At the vdW-DF3-opt2 level, Li2BaP2 in I4/mmm shows a theoretical direct band gap of 0.321 eV.

At the PBEsol level, SrTiSi2O7 in Cmcm, orthorhombic (uniaxial [001] strain of +1.5%) shows a theoretical direct band gap of 3.852 eV.

At the PBEsol0 level, ordered Zr0.5Ti0.5S2 in P-3m1, trigonal (biaxially strained by -1.5% in the (0001) plane) shows a theoretical direct band gap of 1.897 eV.

According to HSE06, Cu2CrS4 in P-42m, tetragonal has a theoretical direct band gap of 1.282 eV.

At the M06 level, Zn2Cd3SSe4 in Imm2 (+1.5% biaxial strain in the (001) plane, other dimensions held) (remark: doubtful: the k-mesh, or the interpolation on it, may be too coarse) shows a theoretical direct band gap of 2.097 eV.

At the HSE06 level, MgSnSe2 in P-3m1, trigonal (in the MgGeSe2 lattice) shows a theoretical direct band gap of 0.621 eV.

At the vdW-DF level, SrZnO2 in R-3m (-2% biaxial strain in the (10-10) plane) shows a theoretical direct band gap of 2.780 eV. As measured, SrZnO2 (Pnma) has a band gap of 3.95 eV (nanostructure, optical absorption edge).

According to r²SCAN+D3(BJ)+SOC, Y5LuN6 in C2/m has a theoretical direct band gap of 0.919 eV.